DFT results

## Co3Pd3Ni2 in Pmm2
PET-OMat-S (machine-learned potential) results
volume per atom: 12.7 Å³/atom

## MgCu2-type ZrW2, ε_[111] = +1.2%, uniaxial
PET-MAD-S 1.6 (machine-learned potential) results
volume per atom: 18.7 Å³/atom
expt.: unstrained ZrW2 (Fd-3m): volume 18.36 Å³/atom (diffraction)

## ordered Ge0.25Si0.75 in Pm
DFT-PBE results
volume per atom: 21.3 Å³/atom

## Sr3TiRuO7 in I4mm
DFT-PBEsol results
volume per atom: 12.7 Å³/atom

## CdInGaSe4 in I-4, -4.5% (110) biaxial strain
DFT-PBEsol results
volume per atom: 25.5 Å³/atom

## Ga5AlP5As in Cm
MACE-MPA-0 (machine-learned potential) results
volume per atom: 21.2 Å³/atom

## Ba2MnVSb4 in I-4m2, -1.5% (001) biaxial strain
MACE-MPA-0 (machine-learned potential) results
remark: not the ground state
volume per atom: 30.1 Å³/atom

## BaSr2Sn3O9 in P4/mmm, +1.6% uniaxial strain along [110]
rigid-ion Morse (force field) results
volume per atom: 13.8 Å³/atom

## VFeC in P3m1
revPBE results
volume per atom: 10.4 Å³/atom

## TiCuAl in I4mm
PET-OMat-S (machine-learned potential) results
volume per atom: 14.6 Å³/atom

## In4PAs2Sb in Amm2, -0.8% uniaxial strain along [010]
MACE-MPA-0 (machine-learned potential) results
volume per atom: 30.3 Å³/atom

## IrCoNi2Si8 in P2/m
SevenNet-l3i5 (machine-learned potential) results
volume per atom: 13.7 Å³/atom